Formula & Space group & Case & expt. & Method & Remark & Result \\
\hline
BaLaNi2Bi2 & P-3m1 & - & - & SevenNet-l3i5 (machine-learned potential) & - & E$_f$ -0.56 eV/atom \\
Sn4S7Te & R3m & - & - & BLYP & - & directionally averaged hole effective mass (harmonic mean) 1.030 mₑ \\
wurtzite ZnS & P6$_3$mc & shear strain of +4.5% between the [0001] and [11$\bar{2}$0] directions & unstrained ZnS (P63mc): band gap 3.87 eV & DD-PBE0 & - & calculated band gap 3.40 eV \\
Cu$_2$InGaSe$_3$S & Cm & - & - & hybrid DFT (HSE06) & - & directionally averaged hole effective mass (harmonic mean) 0.286 mₑ; Cu$_2$InGaS$_4$–Cu$_2$InGaSe$_4$ mixing energy (I$\bar{4}$2m endmembers as reference) 3.504 meV atom⁻¹ \\
PtB & P6$_3$/mmc & - & - & rev-vdW-DF2 & - & calculated band gap 0.00 eV \\
FeB-type TiSi & Pnma & +0.8% biaxial strain in the (100) plane & - & DFT-PBEsol & - & atomic volume 14.6 Å³ per atom \\
Mg$_3$In$_2$O$_6$ & R3m & - & - & DFT-PBEsol & - & VRH shear modulus G 47.11 GPa; Hill-averaged Young's modulus 126.0 GPa; elastic constant C$_{11}$ 207.8 GPa; elastic constant C$_{12}$ 130.4 GPa; elastic constant C$_{13}$ 78.74 GPa \\
hexagonal ZrO & - & shear strain of +1.8% between the [0001] and [1$\bar{1}$00] directions & - & PET-OMat-S (machine-learned potential) & - & ΔE vs. the undeformed cell 2.049 meV atom⁻¹; shear stress 2.689 GPa \\
Cs2TeBr4I2 & C2/m & - & - & PET-OMAD-S+D3(BJ) (machine-learned potential) & - & E$_f$ -1.32 eV/atom \\
CaLaRh$_2$ & Fm$\bar{3}$m & - & - & DFT (r2SCAN) & - & atomic volume 21.2 Å³ per atom \\
manganese tungsten oxide (MnWO4) & P-1 & on the lattice of CuWO4 & - & DFT (r2SCAN) & - & average nearest-neighbor distance 1.858 angstrom; ⟨d⟩ from the Mn site to its 4 NNs 2.045 angstrom \\
Cu$_2$AgC$_3$N$_3$S$_3$ & Cm & - & - & LAK & doubtful: it includes the strain energy of another functional's geometry & CuCNS–AgCNS mixing energy (R3m endmembers as reference) 2.323 meV atom⁻¹ \\
RbY$_2$TlSe$_4$ & P$\bar{6}$m2 & - & - & DFT (LDA) & - & calculated direct band gap 2.309 eV \\
TaWSi$_2$ & Amm2 & - & - & DFT-PBEsol & - & density 12.00 g/cc; average nearest-neighbor distance 2.504 angstrom; a-axis length 4.092 angstrom; unit-cell parameter b 3.149 angstrom; lattice parameter c 9.041 angstrom; ⟨d⟩ from the Si site to its 12 NNs 2.792 angstrom \\
Hf$_2$ZrNi & P4/mmm & - & - & SevenNet-0 (machine-learned potential) & - & bulk modulus 103 GPa \\
HfTa$_5$N$_6$ & P$\bar{6}$m2 & in the HfZr$_5$N$_6$ lattice & - & DFT-PBEsol & - & DOS within ~0.4 eV of E$_F$ 0.315 states/eV per atom \\